DFT results

1. Pd4AgGaP (space group P4/mmm): r2SCAN-L volume 15.5 Å³/atom
2. ZrVSn (space group I4/mmm): SOGGA11 volume 20.6 Å³/atom
3. ordered Ga0.5Al0.5N (space group P-4m2), (001) in-plane biaxial strain of +1.6%: GW (G0W0 from r2SCAN) (remark: doubtful: the differences between the cells may be largely numerical noise or rounding) calculated band gap 4.22 eV
4. SrLi2SiSSe3 (space group Cm): PBEsol calculated smallest direct gap 1.931 eV
5. Al2SbBi (space group P-4m2): r2SCAN bulk modulus 50 GPa
6. CaCdAsH (space group P63mc), at the lattice parameters of CaCdPH: r2SCAN (remark: without LO-TO splitting) highest zone-center phonon frequency 1411 cm-1
7. K2SbBr5 (space group C2): PBEsol (remark: doubtful) mean electron effective mass 0.41 m_e
8. Ge4PbC3 (space group P3m1): OFR2 density of states within about 0.2 eV of the Fermi level 0.208 states/eV per atom
9. ordered Mo0.75W0.25O3 (space group P1), (001) in-plane biaxial strain of +3%: HSE06 volume 13.6 Å³/atom
10. CuAu-ordered CuInS2 (space group P-4m2), +3% biaxial strain in the (100) plane: r2SCAN volume 22.0 Å³/atom; vs experiment: unstrained CuInS2 (I-42d): volume 21.04 Å³/atom (diffraction)
11. Nb2VWAl2 (space group C2/m): PBEsol volume 15.7 Å³/atom
12. ZnAl4Sb4S (space group R3m): HSE06 lattice constant a 4.298 Å, lattice constant c 51.90 Å, density 4.155 g/cm³, mean distance to the nearest neighbour 2.562 Å, shortest distance from Zn to its first shell of neighbours 2.590 Å, longest distance from Zn to its first shell of neighbours 2.601 Å
13. TaS2 (space group R-3m): vdW-DF2 lowest optical phonon at the zone centre (negative if imaginary) 175.2 cm⁻¹
14. MgHg2Zn2O5 (space group R3m): SevenNet-l3i5 (machine-learned potential) (remark: without LO-TO splitting) highest zone-center phonon frequency 543 cm-1
15. PbAt2 (space group P63mc), uniaxial [11-20] strain of +1.2%: HSE06 calculated smallest direct gap 2.115 eV
16. AgLaO2 (space group P63/mmc): SCAN+rVV10 volume 15.7 Å³/atom
17. CaBeSe2 (space group Cm): r2SCAN bulk modulus 48 GPa
18. Ti3ZnCo2 (space group P4/mmm): PBEsol (remark: without LO-TO splitting) highest zone-center phonon frequency 315 cm-1
19. ordered Sr0.75Ca0.25AuSb (space group Fmm2): HSE06 calculated band gap 0.00 eV
20. Na2SrPbBr6 (space group R3): MVS (remark: doubtful) hole mass (harmonic mean over directions) 6.947 m_e
21. BeZn3S2Se2 (space group Cmm2), +1% biaxial strain in the (001) plane, other dimensions held: r2SCAN lowest optical phonon at the zone centre (negative if imaginary) 84.29 cm⁻¹, mean electronic relative permittivity 5.740, long-wavelength refractive index (mean over directions) 2.396
22. Zr6CoIn2 (space group P-62m): LDA density of states within about 0.2 eV of the Fermi level 1.324 states/eV per atom
23. Ta5Au (space group P2/m): HSEsol calculated band gap 0.00 eV
24. Sc6In2CN (space group Fm-3m): AM05 volume 17.9 Å³/atom